{"compound": "LuLaTe6", "system": "sheet, -2.4% biaxial strain in its plane", "method": "DFT (PBEsol)", "computed band gap [eV]": 0.00}
{"compound": "ordered Zr0.25Ti0.75O2", "space_group": "Cm", "method": "HSEsol", "computed band gap [eV]": 4.33}
{"compound": "BaMnAsCl", "space_group": "Cm", "system": "+2.4% biaxial strain in the (001) plane", "method": "DFT-LDA", "computed band gap [eV]": 0.47}
{"compound": "AlInO3", "space_group": "R3m", "system": "-3% equibiaxial strain in (11-20)", "method": "DFT (PBEsol)", "computed band gap [eV]": 2.23}
{"compound": "Y4AgHg2In", "space_group": "R-3m", "system": "+3.38% shear strain between [0001] and [11-20]", "method": "r²SCAN+D3(BJ)-ATM", "computed band gap [eV]": 0.00}
{"compound": "CoVS2Br2", "system": "sheet, +1.5% biaxial strain in its plane", "method": "HSEsol", "computed band gap [eV]": 0.00}
{"compound": "boron nitride (BN)", "system": "two-dimensional crystal, uniaxial Δa/a_0 = +2.4%, with a the shortest lattice vector", "method": "HSEsol", "computed band gap [eV]": 5.78}
{"compound": "AgInSe4Zn2", "space_group": "I-42m", "method": "HSE06@PBE", "computed band gap [eV]": 1.42}
{"compound": "ClCs2PTi", "space_group": "P-6m2", "method": "DFT-LDA", "computed band gap [eV]": 0.00}
{"compound": "indium monotelluride (InTe)", "space_group": "P6_3/mmc", "method": "GW (G₀W₀@PBEsol)", "remark": "doubtful: the step to a band edge, which was taken from another method's bands, may not hold here", "computed band gap [eV]": 0.61, "experiment": "InTe (P63/mmc): band gap 1.8 eV (film, 2 layers, scanning tunnelling spectroscopy)"}
{"compound": "Bi2GeTe4", "space_group": "R-3m", "method": "HSE06 hybrid DFT", "computed band gap [eV]": 0.92, "experiment": "band gap 0.18 eV"}
{"compound": "GeSc2SeTe3", "space_group": "Imm2", "system": "+1.5% uniaxial deformation along [001], cell otherwise fixed", "method": "PW91", "computed band gap [eV]": 0.18}
{"compound": "ordered W0.5Mo0.5O3", "space_group": "P4/mmm", "method": "rSCAN", "computed band gap [eV]": 0.23}
{"compound": "In6S3Se2Te", "space_group": "Cm", "system": "ε_[100] = -1.2%, uniaxial", "method": "DFT-LDA", "computed band gap [eV]": 0.27}
{"compound": "Hf2OS3", "space_group": "P2_1", "system": "+2.4% biaxial (001) strain at constant perpendicular cell length", "method": "HSE06@PBE", "computed band gap [eV]": 2.36}
{"compound": "ordered In0.75Ga0.25P", "space_group": "P-43m", "system": "-1.2% equibiaxial strain in (111)", "method": "HSE06@PBE", "computed band gap [eV]": 1.40, "experiment": "In0.75Ga0.25P (P63mc): band gap 1.6 eV (nanostructure, 10 K, photoluminescence assigned to band-to-band emission)"}
{"compound": "Pb2SeSnTe2", "space_group": "P-3m1", "method": "r2SCAN meta-GGA", "computed band gap [eV]": 0.55}
{"compound": "wurtzite ZnS", "space_group": "P63mc", "system": "+1% uniaxial strain along [0001], other dimensions held", "method": "MS2", "computed band gap [eV]": 2.50, "experiment": "unstrained ZnS (2H, P63mc): band gap 3.91 eV (2 K, gap at Gamma)"}
{"compound": "antimony (Sb)", "system": "two-dimensional crystal", "method": "HSE06@PBE", "computed band gap [eV]": 1.74}
{"compound": "TaNb2VO10", "space_group": "Pm", "system": "-0.75% uniaxial strain along [100]", "method": "PBE+D3(BJ)", "computed band gap [eV]": 1.69}
{"compound": "CuO2Zn", "space_group": "Pmma", "method": "HSE06 hybrid DFT", "computed band gap [eV]": 0.00}
{"compound": "ordered Sn0.25Si0.25Ge0.5", "space_group": "R3m", "system": "+1% equibiaxial strain in (10-10)", "method": "DFT (PBEsol)", "computed band gap [eV]": 0.00}
{"compound": "BrO3Rb", "space_group": "R3m", "method": "DFT (PBE)", "computed band gap [eV]": 4.01}
{"compound": "3C-silicon carbide", "space_group": "F-43m", "system": "-1% equibiaxial strain in (001)", "method": "DFT-LDA", "computed band gap [eV]": 1.22, "experiment": "unstrained SiC (β (cubic, diamond-type), F-43m): band gap 2.2 eV"}
{"compound": "LaNbO4", "space_group": "P-4m2", "method": "HSE06@PBE", "computed band gap [eV]": 3.43, "experiment": "LaNbO4 (monoclinic fergusonite, C2/c): band gap 4.35 eV (powder, UV-vis diffuse reflectance)"}
{"compound": "ordered SrZr0.5Hf0.5O3", "space_group": "Amm2", "system": "at 4 gigapascals", "method": "HSE06@PBE", "computed band gap [eV]": 5.41}
{"compound": "rubidium bromide (RbBr)", "space_group": "Pm-3m", "system": "under +6.75% shear between [001] and [110]", "method": "HSE06@PBE", "computed band gap [eV]": 5.66, "experiment": "unstrained RbBr (Fm-3m): band gap 7.2 eV"}
{"compound": "SnSi3C2Ge2", "space_group": "Pm", "system": "at 5 GPa", "method": "DFT (PBEsol)", "computed band gap [eV]": 0.00}
{"compound": "magnesium silicon nitride (MgSiN2)", "space_group": "R-3m", "method": "r²SCAN+D3(BJ)", "computed band gap [eV]": 5.08, "experiment": "MgSiN2 (Pna21): band gap 5.6 eV (X-ray emission and absorption)"}
{"compound": "PdPt3Si4", "space_group": "Pm", "method": "revPBE", "computed band gap [eV]": 0.00}
{"compound": "Ti2CN", "space_group": "R-3m", "system": "-3% biaxial strain in the (0001) plane", "method": "DFT-LDA", "computed band gap [eV]": 0.00}
{"compound": "ordered In0.75Al0.25As", "space_group": "Cm", "system": "under +2.25% shear between [001] and [010]", "method": "PBE0", "computed band gap [eV]": 1.55}